Computed values

Crystal	Space group	measured	Theory	Formation energy [eV per atom]
Cs₃Ag	Cmcm	-	r2SCAN	0.03
GaVO₄	R3̄	-	r2SCAN+rVV10	-2.26
Be₇B	Fm3̄m	-	PBEsol	0.22
Ge₂Te₃	R3̄	-	r2SCAN+rVV10	-0.03
TiNbN₄	Cmcm	-	r2SCAN	-0.95
spinel MnGa₂O₄	-	-	r2SCAN+U	-2.17
CoGe2	Cmce	-	r2SCAN	-0.01
Hf₂Zr₃B₁₀	P6/mmm	-	r2SCAN	-1.07
Gd₄MgRu	F4̄3m	-	r2SCAN	-0.20
Pt₂GeP₂S	Pca2₁	-	HSE06	-0.75
Ba2Pd(PO4)2	C2/m	-	r2SCAN	-2.64
TiNb4O5	R-3m	-	PBEsol	-2.23
α-LiAlO₂	R3̄m	LiAlO2 (P41212): formation enthalpy -1190 kJ/mol (298 K, Kubaschewski's thermochemical tables)	r2SCAN+rVV10	-3.01
CuPd₄O₅	Ama2	-	r2SCAN+U	-0.70
Ti₃Nb₂Fe₄CuAs₅	I4̄m2	-	r2SCAN	-0.49
Cu₂MgIn₂S₅	Cm	-	HSE06	-0.81